DFT results

PET-OMat-S (machine-learned potential) run on MnCoPt6 (P4mm, #99), +1.5% uniaxial strain parallel to [100] finished: strain energy per atom = 1.417 meV atom⁻¹, σ (uniaxial, tension positive) = 2.081 GPa
LAK run on InB3N2As2 (R3m, #160), same cell size and shape as GaB3N2As2 finished: theoretical E_g = 0.00 eV
PBE run on TbYVC2 (Pnma) finished: formation energy per atom = -0.31 eV atom⁻¹
PBE run on YFeO3 (R-3) finished: volume per atom = 11.5 A^3/atom; vs measured: YFeO3 (Pnma): volume = 11.19 Å³/atom (diffraction)
LDA run on GeF2 (Pnma, #62), +3% (010) biaxial strain, out-of-plane dimension fixed finished: strain energy per atom = 3.592 meV atom⁻¹, average in-plane stress (σ_xx + σ_yy)/2 (tensile > 0) = 1.243 GPa
rigid-ion Morse (force field) run on Mg3MnO4 (Pm-3m, #221), +1% isotropic strain within the (001) plane finished: volume per atom = 10.0 A^3/atom
HSE06@PBE run on GeSi2O6 (C2, #5), +1.6% (100) biaxial strain, out-of-plane dimension fixed finished: theoretical direct band gap = 6.836 eV
LDA run on cubic CsPbBr3 (Pm-3m, #221), P = 3 GPa finished: directional harmonic mean hole mass ⟨1/m_h*⟩⁻¹ = 0.091 m_e; vs measured: CsPbBr3 (Pnma) at ambient pressure: hole mass = 0.26 m_e (angle-resolved photoelectron spectroscopy)
EAM (force field) run on Fe (Fm-3m, #225) finished: volume per atom = 11.7 A^3/atom; vs measured: Fe (Im-3m): volume = 11.64 Å³/atom (10 K, diffraction)
PBEsol run on KSrHfBiO6 (F-43m, #216) finished: length of lattice vector a = 8.265 Å, density = 7.179 g/cc, average nearest-neighbor distance ⟨d_NN⟩ = 2.232 Å, distance from bismuth to the closest atom in its first coordination shell = 2.076 Å, longest Bi bond length in the first coordination shell = 2.076 Å
PBEsol run on TaNbN2 (P-6m2), +3% uniaxial strain along [11-20] finished: volume per atom = 10.8 A^3/atom
RPBE run on SrMnCoAs2 (I-4m2), -0.8% biaxial strain in the (001) plane (remark: doubtful) finished: magnetization M = 0.30 Bohr magnetons per atom
PBE run on ordered Hf0.5Ti0.5SSe, freestanding sheet, +2.4% uniaxial strain along the shortest lattice vector, other dimensions fixed finished: EA = 5.37 eV
LDA+SOC run on YGa2 (P6/mmm, #191) finished: D(E) averaged from about 0.2 eV below to about 0.2 eV above E_F = 0.415 states/eV per atom, mean Fermi velocity ⟨v_F⟩ = 6.325 10⁵ m/s
PBE run on wurtzite ZnTe, +0.5% isotropic strain within the (0001) plane (remark: doubtful) finished: average ε_∞ = 8.793; vs measured: unstrained ZnTe (F-43m): electronic permittivity = 7.4
PBEsol run on NaLaTi2O6 (I-42m) (remark: without LO-TO splitting) finished: highest Γ-point phonon frequency = 818 cm-1
MACE-MPA-0+D3(BJ) (machine-learned potential) run on Te3O4 (Pmmm, #47), P = 2 GPa finished: volume per atom = 20.9 A^3/atom
PBE run on Sr2TlAsI2 (P-6m2), +0.75% biaxial strain in the (0001) plane finished: strain energy per atom = 0.556 meV atom⁻¹, average in-plane stress (σ_xx + σ_yy)/2 (tensile > 0) = 0.351 GPa
GFN1-xTB (tight binding) run on WNb3S8 (P-6m2, #187), +2% (0001) biaxial strain, out-of-plane dimension fixed finished: D(E) averaged from about 0.4 eV below to about 0.4 eV above E_F = 0.731 states/eV per atom, strain energy per atom = 7.167 meV atom⁻¹, average in-plane stress (σ_xx + σ_yy)/2 (tensile > 0) = 3.096 GPa
PET-OMat-S (machine-learned potential) run on Co3NiSi8 (Pm-3m) finished: B_0 = 160 GPa
PBEsol run on NiIn2O4 (I4/mmm, #139), same cell size and shape as NiY2O4 finished: D(E) averaged from about 0.2 eV below to about 0.2 eV above E_F = 0.277 states/eV per atom, spin polarization P close to the Fermi level = -53.35 %, maximum local spin moment = 0.430 μB
PBEsol run on tetragonal BaTiO3 (P4mm, #99), -1.2% uniaxial strain parallel to [110] finished: mean transverse strain ε_trans = 0.437 %
PBEsol run on Hf2ZrS6 (C2/m, #12), +1% isotropic strain within the (001) plane finished: directional harmonic mean hole mass ⟨1/m_h*⟩⁻¹ = 0.637 m_e
PBE+D3(BJ) run on CdHgCl4 (C2/m) finished: B_0 = 21 GPa